Calculated properties

Within LDA, a nanosheet of ordered AlTe$_{0.5}$Se$_{0.5}$ (under an in-plane biaxial strain of -1%) is found to have a VBM depth below vacuum of 5.61 eV. Within PBE, rhombohedral ordered RuGe$_{0.75}$Sn$_{0.25}$ (space group R3) (remark: doubtful: it includes the strain energy of another functional's geometry) is found to have an enthalpy of formation of -0.15 eV per atom. orthorhombic Ru$_{11}$Rh (space group Pmm2) was studied in SevenNet-0 (machine-learned potential), where its lowest ω$_{opt}$(Γ) (< 0 if imaginary) equals -107.2 cm⁻¹. Hf2ZrTiSi4 (space group Pm) (+3% biaxial strain in the (001) plane) was studied in PBEsol, where its density of electronic states g(E) within roughly 0.2 eV on either side of the Fermi level equals 0.283 states/eV per atom, its E$_{strain}$ equals 24.57 meV/atom and its ⟨σ$_{∥}$⟩ (tension positive) equals 7.790 GPa. rhombohedral Na$_{2}$Nb$_{2}$O$_{3}$S$_{3}$ (space group R3) was studied in PBE, where its a-axis length equals 6.076 Å, its lattice parameter c equals 16.04 Å, its ρ equals 3.652 g/cm3 and its average nearest-neighbor distance equals 2.180 Å. Within PBEsol, cubic STO (space group Pm$\bar{3}$m) (relaxed from Pmmm) is found to have an energy relative to the Pm$\bar{3}$m phase of 0.00 meV/atom. antifluorite disodium oxide (+2.4% [111] uniaxial strain) was studied in LDA, where its E$_{strain}$ equals 1.706 meV/atom and its uniaxial normal stress (compression negative) equals 1.711 GPa. Within PET-OMAD-S (machine-learned potential), tetragonal tungsten(VI) oxide (WO$_{3}$) (space group P4/nmm) is found to have a bulk modulus B of 173 GPa. As measured, WO3 (P21/c) has a bulk modulus of 27 GPa. Within rev-vdW-DF2, trigonal ordered MoReS$_{0.5}$Se$_{3.5}$ (space group P3m1) is found to have a density of electronic states g(E) within roughly 0.4 eV on either side of the Fermi level of 0.581 states/eV per atom. trigonal CaAl$_{2}$Ge$_{2}$ (space group P$\bar{3}$m1) was studied in PBE, where its volume equals 22.1 Å3/atom. Experimentally, it has a volume of 21.68 Å³/atom (293 K, diffraction). ScB7N8 (space group P-6m2) was studied in PBE+D3(BJ), where its enthalpy of formation equals -0.32 eV per atom. Within LDA, rhombohedral Sb2SSeTe (space group R3m, rhombohedral) (+1.5% biaxial strain in the (0001) plane) is found to have a calculated direct band gap of 0.488 eV.